{"compound": "rutile-type RuO2", "method": "WC", "atomic volume [Å³/atom]": 10.4, "experimental value": "volume 10.45 Å³/atom (diffraction)"}
{"compound": "orthorhombic PdAuPb4Sb4", "space_group": "No. 21", "system": "lattice fixed to that of PdAuSn4Sb4", "method": "PBE", "electronic density of states near the Fermi level (within about 0.2 eV) [states/eV per atom]": 0.492}
{"compound": "cubic MgLi2", "space_group": "No. 227", "system": "(001) plane strained biaxially by +1%", "method": "SevenNet-0 (machine-learned potential)", "elastic strain energy [meV/atom]": 0.452, "average in-plane stress (σ_xx + σ_yy)/2 (tensile > 0) [GPa]": 0.366}
{"compound": "GeO2", "space_group": "R32", "method": "MACE-MPA-0 (machine-learned potential)", "ΔH_f [eV atom⁻¹]": -1.76, "experimental value": "GeO2 (phase not stated): formation enthalpy -551 kJ/mol, or -1.9 eV/atom (298 K)"}